Calculated properties

Compound & Space group & Case & expt. & Method & Remark & Cell volume per atom [Å³ per atom] \\
\hline
C2H4Sb4 & Cc & at 3 GPa & - & rVV10 & - & 17 \\
hexagonal RhCo$_{3}$ & P$\bar{6}$m2, No. 187 & - & - & MACE-MPA-0 (machine-learned potential) & - & 12 \\
orthorhombic Co$_{3}$Pd$_{4}$Ni & Pmm2, No. 25 & -0.5% uniaxial strain parallel to [010] & - & PET-OMat-S (machine-learned potential) & - & 13 \\
tetragonal ordered Ba$_{0.5}$Ca$_{0.5}$CoSi & P4mm, No. 99 & - & - & OFR2 & - & 22 \\
monoclinic ordered ReAl$_{0.5}$Ga$_{0.5}$Si & P2$_{1}$/m, No. 11 & - & - & HSE06 & - & 13 \\
monoclinic TaCoIrAl$_{5}$ & P2, No. 3 & ordered variant in P2 & - & MACE-MPA-0 (machine-learned potential) & - & 14 \\
orthorhombic TiTaCo & Fmmm, No. 69 & - & - & r2SCAN & - & 15 \\
CaCoZn3 & Pm-3m & - & - & PBEsol & - & 19 \\
FeB-type TiSi & Pnma & - & - & rMS-RPBEl & - & 15 \\
hexagonal MnNi$_{6}$Ga & P$\bar{6}$m2, No. 187 & - & - & r²SCAN+rVV10 & - & 11 \\
orthorhombic TiCuNi$_{3}$Al & Amm2, No. 38 & - & - & EAM (force field) & doubtful: it relaxed to a cell whose proportions differ from the given one's by over 8% & 13 \\
tetragonal NbRuIr$_{2}$ & P4/mmm, No. 123 & - & - & PBEsol & - & 14 \\
hexagonal TaCoRu & P6$_{3}$/mmc, No. 194 & - & - & r²SCAN+rVV10 & - & 13 \\
cubic W$_{3}$Sn & Pm$\bar{3}$n, No. 223 & - & - & PET-OMAD-S (machine-learned potential) & - & 17 \\
tetragonal Ag$_{8}$Si & I4/mmm, No. 139 & - & - & r2SCAN & - & 17 \\
tetragonal AgIn & P4mm, No. 99 & Cmm2 symmetry before relaxation & - & PET-OMAD-S (machine-learned potential) & - & 20 \\
cubic Rb$_{3}$TaTe$_{4}$ & I$\bar{4}$3m, No. 217 & - & - & PBEsol & - & 41 \\
tetragonal Sr$_{2}$Pd$_{4}$As$_{3}$ & I$\bar{4}$m2, No. 119 & external pressure of 2 GPa & - & r2SCAN & - & 20 \\
skippenite (Bi2Se2Te) & R-3m & +1.5% biaxial strain in the (11-20) plane & unstrained Bi2Se2Te (R-3m): volume 29.43 Å³/atom (diffraction) & GFN1-xTB (tight binding) & - & 28 \\
orthorhombic C$_{5}$H$_{5}$Br$_{2}$N & Pca2$_{1}$, No. 29 & external pressure of 4.5 GPa & C5H5Br2N (Pca21) at ambient pressure: volume 13.58 Å³/atom (297 K, diffraction) & PET-MAD-S 1.6+D3(BJ) (machine-learned potential) & - & 11 \\
orthorhombic ordered InAs$_{0.25}$Sb$_{0.75}$ & Amm2, No. 38 & - & - & PBEsol & - & 33 \\
trigonal Hg$_{2}$ZnSb$_{2}$ & P3m1, No. 156 & biaxially strained by +0.5% in the (0001) plane & - & TM & - & 25 \\
CaPdPO6 & P312 & -2.4% biaxial strain in the (0001) plane & - & TM & - & 11 \\
Ti2Ni6B & Fm-3m & - & - & r2SCAN & - & 11 \\